Task: estimate the PBEsol result for the CdGa2GeO6(001) surface (C2/c) (5.2 Å slab).
Answer: E_vac − E_VBM 6.84 eV

Task: estimate the TM result for the point defect C_N in Ba2IrAgN (P4/mmm) (site fraction 1/6).
Answer: mean density of states in a window of roughly ±0.4 eV centred on EF 0.392 states/eV per atom

Task: estimate the PBEsol result for the neutral point defect V_Ba in ordered BaZr0.5Ti0.5O3 (P4mm) (30-atom simulation cell, with respect to the elemental phases) (remark: doubtful: it relaxed to a cell whose proportions differ from the given one's by over 8%).
Answer: energy of formation 9.02 eV

Q: What does LDA give for the point defect In_Si in CdSiAs2 (P-4m2) (site fraction 1/8)?
A: The mean density of states in a window of roughly ±0.4 eV centred on EF is 0.260 states/eV per atom.

Task: estimate the HISS result for the Rh3Cu7(110) surface (C2/m) (14.1 Å slab).
Answer: theoretical band-gap energy 0.00 eV

Q: What does HSE06 give for ScMnGe (Pnma) (remark: not the ground state)?
A: The formation energy per atom is -0.65 eV per atom.

Q: What does r2SCAN give for the point defect Sn_Ti in TiVO3 (R-3) (site fraction 1/8)?
A: The net spin magnetisation per cell is 0.000 Bohr magnetons and the max. atomic spin moment ms is 2.083 Bohr magnetons.

Task: estimate the PET-OMat-S (machine-learned potential) result for the point defect Ir_Co in hcp Co (P63/mmc) (site fraction 1/36).
Answer: ΔE_sub 0.07 eV

Task: estimate the PBEsol result for a (100)-oriented film of K2NaNbSe4 (slab thickness of about 12 Å, surface indexed in the ordered cell).
Answer: theoretical min. direct gap 1.602 eV

Q: What does QSGW give for MgAl2O4 spinel (Fd-3m)?
A: The theoretical band-gap energy is 9.49 eV.

Q: What does r2SCAN give for Mg5Au3 (P63/mcm)?
A: The length of lattice vector a is 7.931 Å and the lattice parameter c is 5.637 Å.

Q: What does r2SCAN give for BaCu2O2 (I41/amd)?
A: The V/N is 16.5 A^3/atom.
Experiment gives it a volume of 16.48 Å³/atom (diffraction).

Task: estimate the PBEsol result for the point defect Ti_V (site 1 of 2) in V5MoSi2 (P-4m2) (site fraction 1/20).
Answer: ΔE_sub 0.26 eV

Task: estimate the HSE06 result for CdSn4Te5 (I4) (remark: doubtful: it includes the strain energy of another functional's geometry).
Answer: formation energy per atom -0.29 eV per atom

Q: What does LDA give for a neutral Ta-on-Pt antisite in TaPt (P4/nmm) (32-atom cell)?
A: The mean density of states in a window of roughly ±0.4 eV centred on EF is 0.629 states/eV per atom.

Q: What does HSE06 give for Hf5CdSi4 (Imma) (far pair)?
A: The mean density of states in a window of roughly ±0.4 eV centred on EF is 0.406 states/eV per atom.